Simulation summary

We ran DFT (LDA) on SnPbSeTe [R3m] (remark: without LO-TO splitting) and found that its highest-frequency Γ mode without LO–TO splitting is 128 1/cm. We ran PET-OMAD-S+D3(BJ) (machine-learned potential) on Si2GeN4 [P2_1/m] (+1% uniaxial strain parallel to [010]) (remark: without LO-TO splitting) and found that its highest-frequency Γ mode without LO–TO splitting is 1008 1/cm. We ran rVV10 on ottemannite Sn2S3 [Pnma] (+2% biaxial strain in the (010) plane) (remark: without LO-TO splitting) and found that its highest-frequency Γ mode without LO–TO splitting is 290 1/cm. We ran SevenNet-0 (machine-learned potential) on FeCoPtRh [Pmmm] (remark: without LO-TO splitting) and found that its highest-frequency Γ mode without LO–TO splitting is 188 1/cm. We ran MACE-MPA-0 (machine-learned potential) on Fe4Co3Pt [Cmmm] (remark: without LO-TO splitting) and found that its highest-frequency Γ mode without LO–TO splitting is 267 1/cm. We ran DFT-PBE on GeSiO4 [Cmmm] (remark: without LO-TO splitting) and found that its highest-frequency Γ mode without LO–TO splitting is 846 1/cm. When Li2CuBi [Fm-3m] is calculated with DFT (LDA) (remark: without LO-TO splitting), the highest-frequency Γ mode without LO–TO splitting is 341 1/cm. We ran PET-OMat-S+D3(BJ) (machine-learned potential) on zinc-blende InP [F-43m] (+2% biaxial strain in the (001) plane, other dimensions held) (remark: without LO-TO splitting) and found that its highest-frequency Γ mode without LO–TO splitting is 282 1/cm. Measurements on unstrained InP (zinc blende (B3), F-43m) find a highest zone-centre phonon of 306.9 cm⁻¹ (confocal micro-Raman).